crystal, space group, method, remark, result, measured
Ba3InS4Cl, "I4/mcm, tetragonal", PBE+D3, -, volume 27.6 Å³ per atom, "volume 27.93 Å³/atom (296 K, diffraction)"
rock-salt CrN, -, HSE06, -, computed least direct gap 1.87 eV, -
USi2, "I4_1/amd, tetragonal", PBE, -, lattice constant a 3.901 Å; lattice constant c 14.185 Å, "a = 3.922, c = 14.154 Å"
spinel LiTi2O4, "Fd-3m, cubic", optB86b-vdW, -, formation energy -3.04 eV per atom, -
α-Mn3O4, -, PBE, the highest polar mode's, TO phonon at Γ 553 cm⁻¹, -
rock-salt EuO, -, vdW-DF2, -, spin moment of Eu 6.63 μB, "ordered moment 6.9 μB (rock salt, for Eu)"
Na2SrGeS4, "R3c, rhombohedral", revTPSS, -, formation energy -1.27 eV per atom, -
LuNi2B2C, "I4/mmm, tetragonal", "r2SCAN, at 300 K with vibrations", -, volume 10.5 Å³ per atom, -
fcc Cu, -, MS2, -, volume 11.3 Å³ per atom, "volume 11.49 Å³/atom (180 K, diffraction)"
chalcopyrite CuAlS2, "I-42d, tetragonal", r2SCAN, -, isotropic shear modulus 38.7 GPa; isotropic Young's modulus 101 GPa; isotropic Poisson's ratio 0.309; elastic constant C11 119 GPa; elastic constant C13 73.4 GPa; elastic constant C44 53.4 GPa, -
tetragonal LaOCl, "P4/nmm, tetragonal", HSEsol, -, computed band gap 5.56 eV, -
BaPd(IO3)4, "P1, triclinic", revPBE+D3, -, lattice constant a 5.785 Å; lattice constant b 7.342 Å; lattice constant c 8.137 Å; cell angle α 105.36 degrees; cell angle β 94.56 degrees; cell angle γ 112.55 degrees, -
Tl4Nb2S11, "P-1, triclinic", OFR2, -, lattice constant a 7.800 Å; lattice constant b 8.861 Å; lattice constant c 13.173 Å; cell angle α 72.54 degrees; cell angle β 89.06 degrees; cell angle γ 85.66 degrees, -
HfB2O5, "P2_1/c, monoclinic", HSEsol, -, lattice constant a 4.355 Å; lattice constant b 6.855 Å; lattice constant c 8.909 Å; cell angle β 90.70 degrees, "a = 4.384, b = 6.905, c = 8.973 Å (X-ray diffraction, on the paper's own axes)"
B2 TiCo, "Pm-3m, cubic", optB86b-vdW, -, spin moment of Ti 0.01 μB; spin moment of Co 0.85 μB, -
LaRu4P12, Im-3, optB88-vdW, -, isotropic shear modulus 99.5 GPa; isotropic Young's modulus 246 GPa; isotropic Poisson's ratio 0.239; elastic constant C11 287 GPa; elastic constant C12 92.2 GPa; elastic constant C13 92.2 GPa, -
ZrSeS, "P3m1, trigonal", r2SCAN, -, lattice constant c 6.263 Å, -
NaMnF3, Pnma, MS2, -, bulk modulus 66 GPa, -
BaLa2ZnO5, "I4/mcm, tetragonal", revPBE+D3, "of the electrons alone, at long wavelengths", refractive index 2.19; birefringence 0.0282, -
EuF3, "Pnma, orthorhombic", PBE, -, spin moment of Eu 5.95 μB, -
chalcopyrite CuAlTe2, -, HSEsol, -, formation energy -0.49 eV per atom, -
B11 TiAu, -, revPBE+D3, -, volume 16.1 Å³ per atom, TiAu (Pm-3m): volume 17.23 Å³/atom (diffraction)
LaCoGe3, "I4mm, tetragonal", vdW-DF2, -, volume 21.1 Å³ per atom, volume 18.67 Å³/atom (diffraction)
zinc-blende CdTe, F-43m, r2SCAN, -, volume 35.3 Å³ per atom, volume 34.01 Å³/atom (diffraction)